Crystal & Space group & Case & Method & Remark & Result & lab value \\
\hline
Hf4CrC2Te & P-6m2 & - & r²SCAN & - & calculated band-gap energy 0.0 eV & - \\
tetragonal Hf₅Pt₄Au & P4/mmm, no. 123 & - & r2SCAN+rVV10 & - & mean atomic volume 18 Å3/atom & - \\
AsSI & P-1 & - & rVV10 & - & mean atomic volume 30 Å3/atom & - \\
tetragonal CO₂ & P4₂/mnm, no. 136 & started as P42/mnm & MACE-MPA-0+D3(BJ) (machine-learned potential) & doubtful: it relaxed to a cell whose proportions differ from the given one's by over 8% & mean atomic volume 17 Å3/atom & CO2 (Pa-3): volume 14.82 Å³/atom (150 K, diffraction) \\
monoclinic Zn₃Pb₅Se₄Te₄ & Cm, no. 8 & - & r²SCAN & - & mean atomic volume 35 Å3/atom & - \\
tetragonal Rb₂NiH₄ & I4/mmm, no. 139 & - & GGA-PBEsol & - & lowest optical-branch frequency at the BZ center (negative for an imaginary mode) 58.10 1/cm & - \\
cubic LiRa₂ReO₆ & Fm3̄m, no. 225 & - & r²SCAN & - & calculated band-gap energy 2.2 eV & - \\
MnIrO4 & P21 & on the lattice of MnCoO4 & HSE06+D3(BJ) & doubtful & net magnetization 0.3 μB per atom & - \\